HSE06 predicts that ilmenite-type O$_{3}$SnZn (R-3) has a V/N of 11 Å3/atom.
r2SCAN gives A15 SnV$_{3}$ a V/N of 15 Å3/atom. When it is measured, the volume is 14.99 Å³/atom (diffraction).
r2SCAN predicts that BiFr$_{3}$ (I4/mmm) has a V/N of 55 Å3/atom.
MACE-MPA-0 (machine-learned potential) predicts that brookite O$_{2}$Ti (Pbca) has a V/N of 11 Å3/atom. Measurements on O2Ti (Pbca) find a volume of 10.72 Å³/atom (diffraction).